At the WC level, NbSi2C3 (I-4m2) shows a DOS near EF (about ±0.2 eV) of 0.462 states/eV per atom.
At the r²SCAN level, LiTlCl2 (Cmcm) shows a density ρ of 4.558 g/cm3, a mean distance to the closest neighbouring atom of 2.579 Å, a lattice parameter a of 4.037 Å, a lattice constant b of 14.35 Å, a unit-cell edge length c of 7.101 Å and an average of the 2 shortest interatomic distances from the Cl site of 2.358 Å.
At the HSE level, Cu6SnWSe7S (R3m, no. 160) shows a Cu6SnWSe8–Cu6SnWS8 mixing energy (F-43m endmembers as reference) of 7.733 meV/atom.
According to MACE-MPA-0 (machine-learned potential), Ba2LaTaO6 (C2/m) has a cell volume per atom of 17 A^3/atom.
At the r²SCAN level, SrSnV2O8 (P-3m1, no. 164) shows a cell volume per atom of 15 A^3/atom.
According to r²SCAN+D3(BJ), SrSnSeO6 (P312, no. 149) has a ΔEf of -1.7 eV per atom.
At the SevenNet-l3i5 (machine-learned potential) level, LaNaSeTe (R-3m, no. 166) shows a c44 of 15.97 GPa, a νH of 0.365, a polycrystalline longitudinal elastic wave velocity vl of 3.248 km s⁻¹, a speed of sound (shear waves, polycrystal) of 1.497 km s⁻¹ and a Debye characteristic temperature from elastic data of 157.2 K.
At the DFT-LDA level, In7AlN8 (P3m1, no. 156) shows a calculated VBM–CBM gap of 0.0 eV.
At the HSE level, SrCa2NAs (P4/mmm, no. 123) shows a calculated VBM–CBM gap of 1.0 eV.
According to HSE06+D3(BJ), 1T-PtSe2 (P-3m1) (remark: doubtful: it relaxed to a cell whose proportions differ from the given one's by over 8%) has a cell volume per atom of 19 A^3/atom. Experiment gives PtSe2 (P-3m1) a volume of 20.18 Å³/atom (diffraction).
At the HSE level, ZrTa5 (Cmmm, no. 65) shows a calculated VBM–CBM gap of 0.0 eV.
According to r²SCAN, V3In (Pm-3n, no. 223) has a ΔEf of 0.1 eV per atom.
According to r²SCAN+rVV10, RuGe2 (C2/m, no. 12) (uniaxial strain ∥ [100]: -0.5%) has a cell volume per atom of 15 A^3/atom.
At the r²SCAN level, AgMnInS3 (P1, no. 1) shows a speed of sound (shear waves, polycrystal) of 1.878 km s⁻¹ and a Debye characteristic temperature from elastic data of 220.2 K.
At the HSE level, YAgCuIn (Imm2, no. 44) shows a calculated VBM–CBM gap of 0.0 eV.
According to vdW-DF2, MgHg4SSe4 (R3m, no. 160) has a cell volume per atom of 32 A^3/atom.
At the MACE-MPA-0 (machine-learned potential) level, BSiAsN4 (R3, no. 146) (remark: without LO-TO splitting) shows a highest optical phonon frequency at Γ of 967 1/cm.
According to GGA-PBEsol, HfZr3Cu2 (P4mm, no. 99) has a DOS near EF (about ±0.2 eV) of 0.590 states/eV per atom.
At the GGA-PBEsol level, AgSO4 (I-4, no. 82) shows a lowest zone-center optical phonon frequency (negative if imaginary) of -36.26 1/cm.
According to GGA-PBEsol, CoNiSn2 (P-3m1, no. 164) has an electron-phonon resistivity at 300 K of 9 micro-ohm cm.
At the GGA-PBEsol level, Ba2MgSe3 (Immm, no. 71) shows a CBM effective mass of 0.39 m_e.
According to r²SCAN, CoGe (Pnma) (-3% biaxial strain in the (010) plane, other dimensions held) has a DOS near EF (about ±0.2 eV) of 0.731 states/eV per atom, a strain energy per atom of 32.89 meV/atom and a ⟨σ∥⟩ (tension positive) of -14.65 GPa.
At the r²SCAN+rVV10 level, Nb2NiSi2 (Immm) shows a DOS near EF (about ±0.2 eV) of 0.262 states/eV per atom.
At the HSE level, MgZrIrIn (F-43m, no. 216) (uniaxial strain ∥ [110]: +1.5%) shows a calculated VBM–CBM gap of 1.1 eV.
At the GGA-PBEsol level, Rb2SrCdCl6 (Fm-3m, no. 225) (remark: doubtful: two programs disagree under PBEsol) shows a directionally averaged hole effective mass (harmonic mean) of 1.793 m_e.
According to HISS, Mo5Si (Cmmm, no. 65) has a cell volume per atom of 15 A^3/atom.
At the vdW-DF-cx level, Pd3B (P6_322, no. 182) shows a calculated VBM–CBM gap of 0.0 eV. Experimentally, Pd3B (Pnma) has a band gap of 0 eV (metallic, no gap).
According to B1WC, SnSi3 (P3m1) has a calculated smallest valence-to-conduction band gap at the same k-point of 0.847 eV.
At the HISS level, NaZn2AlTe4 (I-42m, no. 121) shows a calculated smallest valence-to-conduction band gap at the same k-point of 2.490 eV, a directionally averaged hole effective mass (harmonic mean) of 0.389 m_e, a Voigt–Reuss–Hill shear modulus of 14.78 GPa, a Young's modulus (Voigt–Reuss–Hill average) of 39.58 GPa, a c11 of 56.43 GPa and a c12 of 32.62 GPa.
At the GGA-PBEsol level, Sr4GeSeI2 (P2/m, no. 10) shows a lowest zone-center optical phonon frequency (negative if imaginary) of 46.73 1/cm.
According to r²SCAN-L, RbScO2 (P4/nmm) (remark: doubtful) has a CBM effective mass of 1.15 m_e.
At the rev-vdW-DF2 level, HfSnS4 (Cm) shows a cell volume per atom of 23 A^3/atom.